Formula; Symmetry; Case; Method; Remark; Result; expt.
tantalum diboride (TaB2); Pmmn, orthorhombic; -; PBEsol; -; "minimum optical phonon frequency ω_min at the Γ point (imaginary modes negative) 143.6 1/cm; electron-phonon mass enhancement parameter λ 0.678; electron mean free path at 300 K 4.180 nm"; -
Cs2BaCl4; I4/mmm, tetragonal; -; PBE0; -; calculated band-gap energy 6.61 eV; -
ordered Sc2Al0.5Ga0.5N; P-6m2, hexagonal; on the lattice of Sc4InGaN2; optB86b-vdW; -; electronic density of states near the Fermi level (within about 0.2 eV) 0.564 states/eV per atom; -
Sr2ZnTe2F2; P-4m2, tetragonal; +2.4% biaxial strain in the (100) plane; SevenNet-0+D3(BJ) (machine-learned potential); -; mean atomic volume 24.4 Å3/atom; -
Fe2Ga2S5; P-3m1, trigonal; +2.4% uniaxial strain along [11-20]; PBEsol+SOC; not the ground state; calculated band-gap energy 0.00 eV; -
CaRh3SiGe; P-6m2, hexagonal; -; HSE06; -; calculated band-gap energy 0.00 eV; -
BaPtTe; P-6m2, hexagonal; -; LDA; -; minimum optical phonon frequency ω_min at the Γ point (imaginary modes negative) 38.50 1/cm; -
ordered In2S2Te0.5Se0.5; Imm2, orthorhombic; -; vdW-DF-cx; -; calculated smallest direct gap 1.528 eV; -
ScYN2; P2/m; -; r2SCAN; -; "transverse acoustic velocity v_T in polycrystalline form 5.218 km s⁻¹; Θ_D (elastic) 727.4 K"; -
Au3Al2; I4/mmm, tetragonal; -; LDA; -; mean atomic volume 15.9 Å3/atom; -
HfNiCuIn; F-43m, cubic; -3% biaxial strain in the (001) plane, other dimensions held; MS0; -; "electronic density of states near the Fermi level (within about 0.2 eV) 0.372 states/eV per atom; ⟨v_F⟩ 4.694 10⁵ m/s; E_strain 31.59 meV/atom; average in-plane normal stress (+ tensile, − compressive) -11.46 GPa"; -
ordered KCaP0.5As0.5; P4mm, tetragonal; -; vdW-DF3-opt1; -; electron band mass 0.27 m0; -
MgHg2Zn2S5; I-4m2; -; HSE06; -; minimum optical phonon frequency ω_min at the Γ point (imaginary modes negative) 24.19 1/cm; -
PtTe; R-3m; +0.8% biaxial strain in the (0001) plane; r²SCAN+D3(BJ); without LO-TO splitting; highest-frequency Γ mode without LO–TO splitting 176 1/cm; PtTe (R-3m): highest zone-centre phonon 185.1 cm⁻¹ (film, Raman)
Pt4Au; I4/m, tetragonal; -; MACE-MPA-0 (machine-learned potential); -; enthalpy of formation 0.06 eV atom⁻¹; -
Ba2BiNbO6; C2/m, monoclinic; -; HLE17; doubtful; m_h* (harmonic average over directions) 0.444 m0; -